## Pt₄Ag₃ intermetallic in I4/mmm
DFT-HSE06 results
remark: doubtful: it includes the strain energy of another functional's geometry
energy of formation: 0.01 eV per atom

## lithium ruthenium sulfide (LiRuS₃) in R3̄
DFT-PBEsol results
reflectance at 589 nm: 37.83 %
refractive index at 589 nm: 2.003
extinction coefficient at 589 nm: 1.967
refractive index at 193 nm: 1.666
extinction coefficient at 193 nm: 1.110

## Sn₂TaSe₄Te₂ in P3m1
r²SCAN+rVV10 results
volume: 27.1 Å³ per atom

## beryllium manganese telluride (BeMn₃Te₄) in P4̄m2, lattice fixed to that of BeZn₃Te₄
DFT-r2SCAN results
mean distance to the nearest neighbour: 2.578 Å
mean distance from the Mn site to its 4 nearest neighbours: 2.653 Å

## lithium sulfide (LiS) in F4̄3m
PET-OMat-S (machine-learned potential) results
energy relative to the P63/mmc structure: 593.4 meV/atom

## CdTe in R-3m
rev-vdW-DF2 results
mean electron mass: 0.12 electron masses
experiment: CdTe (F-43m): electron mass = 0.11 m_e (density-of-states)

## cobalt telluride (CoTe) in I4/m
r²SCAN+SOC results
volume: 19.2 Å³ per atom

## cobalt iron selenide (CoFe₂Se₄) in C2/m
DFT-PBEsol results
lattice constant a: 11.76 Å
lattice constant b: 3.467 Å
lattice constant c: 5.917 Å
density: 7.556 g/cm³
mean distance to the nearest neighbour: 2.345 Å
β of the conventional cell: 117.5 °
experiment: b = 3.53 Å (X-ray diffraction, on the paper's own axes)